Simulation summary

compound	space group	case	functional	volume per atom [Å3/atom]	observed
AgInSe2	P4/mmm	-	PBEsol	22	AgInSe2 (I-42d): volume = 27.00 Å³/atom (diffraction)
Cd2SnGeP4	P1	-	PBEsol	24	-
AuSbAs	P213	under 1 GPa pressure	N12	22	-
CuBiW2O8	P1	under 5 GPa pressure	PBEsol	12	CuBiW2O8 (P1) at ambient pressure: volume = 13.12 Å³/atom (diffraction)
Li2MgCuF6	P4/mmm	-	rev-vdW-DF2	12	-
La4PtO8	Cmmm	-	r2SCAN+rVV10	14	-
Fe6GaGe	P-6m2	biaxially strained by -1% in the (0001) plane	r2SCAN	12	-
Pd2NiSb4	R-3m	-	PBEsol	21	-
IrPtCo6Si4	Pm	biaxially strained by -1% in the (001) plane	PET-OMat-S (machine-learned potential)	12	-
CH7N7O4	Pc	-1% biaxial strain in the (001) plane	PET-OMAD-S+D3(BJ) (machine-learned potential)	9	unstrained CH7N7O4 (Pc): volume = 9.59 Å³/atom (293 K, diffraction)
Cu4ScInAl2S4Se4	C2	biaxially strained by -1% in the (100) plane	r2SCAN	21	-
Mg4PdAu2	R-3m	-	PBEsol	18	-